DFT results

1. AlB2-type YB2, P atom occupying a B lattice site (PB), on 1 of 16 sublattice sites: vdW-DF3-opt1 (remark: doubtful: it includes the strain energy of another functional's geometry) substitution energy -1.32 eV
2. Zr4N, (110)-cut slab, t ≈ 11 Å, outermost Zr atoms replaced with Ti: DFT (r2SCAN) density of states within about 0.2 eV of the Fermi level 0.757 states/eV per atom, spin polarisation near the Fermi level 16.49 %, largest spin moment on one atom 0.985 μB
3. Ca2Ag (No. 139), (1 0 0)-oriented surface, 3.7 Å thick: HISS (remark: doubtful) density of states within about 0.2 eV of the Fermi level 0.548 states/eV per atom
4. KLi6IrO6 (R-3m), neutral O interstitial, 28-atom cell: DFT (r2SCAN) density of states within about 0.4 eV of the Fermi level 0.172 states/eV per atom, spin polarisation near the Fermi level -93.64 %, net spin moment of the cell 4 μB, largest spin moment on one atom 1.080 μB
5. In3Al2N2P3 (Imm2), (100) surface, 7.5 Å film: hybrid DFT (HSE06) surface energy 0.77 J/m²
6. Ge2STe (Cc), neutral Te interstitial, 32-atom cell: HISS+SOC calculated widest gap near the Fermi level 0.458 eV, calculated gap between filled and empty levels 0.458 eV
7. TaRhAl2 (P4/mmm), (110) surface, 4.1 Å film: DFT (r2SCAN) (remark: doubtful) density of states within about 0.2 eV of the Fermi level 0.595 states/eV per atom
8. GeSeTe (No. 156), 2D slab, 3 monolayers: HSE06+D3(BJ) (remark: doubtful) work function 5.27 eV
9. YSb4Te7 (No. 164), Pb atom occupying a Sb lattice site (PbSb) (3-fold site), on 1 of 12 sublattice sites: DFT (LDA) density of states within about 0.4 eV of the Fermi level 0.342 states/eV per atom
10. Sn3GeC4 (No. 215): revTPSS formation energy 0.60 eV per atom
11. L12 TaRh3 (Pm-3m), (111) surface, 4.4 Å film: optB88-vdW work function 5.24 eV
12. Ca2PbSnO6 (P21/c), (010) surface, 11.6 Å film: hybrid DFT (HSE06) mean distance to the nearest neighbour 2.090 Å, distance between the film's outermost nuclei 10.79 Å, shortest distance between two atoms 1.947 Å
13. Si8CGe7 (No. 8), neutral H interstitial (H_i), relative to the pure elements, supercell of 32 atoms: DFT (PBEsol) formation energy 1.07 eV
14. Ni2ZrGe2 (P4/nmm), (100) surface, 3.8 Å film: r²SCAN+rVV10 calculated band gap 0.00 eV
15. Al27Cu2Ni16 (C2/m), close pair: hybrid DFT (HSE06) (remark: doubtful: it includes the strain energy of another functional's geometry) interaction energy of the pair (negative for attraction) 0.025 eV
16. KRh2As2 (No. 139): r²SCAN+SOC calculated band gap 0.00 eV
17. Ag2CdGeS4 (No. 31), Ga atom occupying an Ag lattice site (GaAg), on 1 of 8 sublattice sites: evGW0@r²SCAN calculated widest gap near the Fermi level 1.779 eV, calculated gap between filled and empty levels 1.779 eV [measured: undoped Ag2CdGeS4 (Pna21): band gap 2.32 eV (UV/vis/NIR diffuse reflectance)]
18. ScPt2In (Fm-3m), (110) surface, 11.5 Å film: hybrid DFT (HSE06) work function 4.14 eV
19. Y5Ag (No. 123): DFT (r2SCAN) volume 30.3 Å³ per atom
20. Ga2GeS (No. 122): PBEsol+D3 (remark: doubtful) hole mass (harmonic mean over directions) 0.184 m_e
21. HfVSe3Te (No. 8): DFT (PBEsol) density of states within about 0.2 eV of the Fermi level 0.563 states/eV per atom, spin polarisation near the Fermi level 73.42 %, largest spin moment on one atom 1.734 μB
22. TiNiCo2Al10 (I4/mmm): DFT (r2SCAN) volume 14.7 Å³ per atom
23. RbScTe2 (No. 194): DFT (PBEsol) volume 32.8 Å³ per atom
24. CaIr2Sn2 (P4/nmm), neutral Ir vacancy (4-fold site), 30-atom cell: r²SCAN+SOC density of states within about 0.4 eV of the Fermi level 0.484 states/eV per atom